{"compound": "Al3B3N5P", "space_group": "Cm", "method": "r²SCAN+rVV10", "computed lowest direct band-gap energy E_dir [eV]": 1.982}
{"compound": "BaPRb", "space_group": "F-43m", "system": "lattice parameters set to KBaP values", "method": "hybrid DFT (HSE06)", "computed lowest direct band-gap energy E_dir [eV]": 1.866, "optical transition energy (median) [eV]": 4.480}
{"compound": "yttrium orthotantalate (YTaO4)", "space_group": "Cmc21", "system": "lattice parameters set to BiTaO4 values", "method": "r²SCAN+rVV10", "computed lowest direct band-gap energy E_dir [eV]": 4.272, "experiment": "unstrained YTaO4 (C2/c): optical gap = 5.0 eV (single crystal, absorption edge from Tauc plots of polarized transmittance)"}
{"compound": "Ag3S4TlZr", "space_group": "P-43m", "system": "(001) plane strained biaxially by +1%", "method": "DFT-PBEsol", "computed lowest direct band-gap energy E_dir [eV]": 2.419}
{"compound": "tetragonal lead monoxide", "system": "+1% [110] uniaxial strain", "method": "hybrid DFT (HSE06)", "computed lowest direct band-gap energy E_dir [eV]": 3.297, "experiment": "unstrained PbO (P4/nmm): smallest direct gap = 2.84 eV (300 K, optical absorption)"}
{"compound": "C4H3BrN2", "space_group": "P21/c", "system": "pressurized to 6 GPa", "method": "DD-PBE0", "computed lowest direct band-gap energy E_dir [eV]": 4.952}
{"compound": "carbon diselenide (CSe2)", "space_group": "Cmce", "system": "pressurized to 0.5 GPa", "method": "TM", "computed lowest direct band-gap energy E_dir [eV]": 2.022}
{"compound": "AsK2PSi", "space_group": "Ima2", "method": "hybrid DFT (HSE06)", "computed lowest direct band-gap energy E_dir [eV]": 2.360, "hole effective mass mh* harmonically averaged over directions [m_e]": 0.929}
{"compound": "C9H5N", "space_group": "P-1", "system": "+0.75% biaxial strain in the (001) plane", "method": "r²SCANh", "computed lowest direct band-gap energy E_dir [eV]": 3.760}
{"compound": "27H-carborundum", "space_group": "P3m1", "system": "(0001) plane strained biaxially by +1%", "method": "r²SCAN+D3(BJ)-ATM", "computed lowest direct band-gap energy E_dir [eV]": 3.482, "experiment": "unstrained SiC (3C, F-43m): smallest direct gap = 5.8 eV (X5v-X1c critical point transition, assigned with band calculation, reflectivity)"}
{"compound": "C4H5N3O5", "space_group": "P-1", "method": "r²SCAN+D3(BJ)", "computed lowest direct band-gap energy E_dir [eV]": 2.867}
{"compound": "lead zirconate titanate 50/50 (Pb2ZrTiO6)", "space_group": "P4/mmm", "method": "DFT-PBEsol", "computed lowest direct band-gap energy E_dir [eV]": 1.621}